C5H9BrI5N5O (P-1): calculated and measured properties

Volume. Calculations give 16.74 Å³/atom with r2SCAN+rVV10. In the lab it is 17.28 Å³/atom (293 K, diffraction).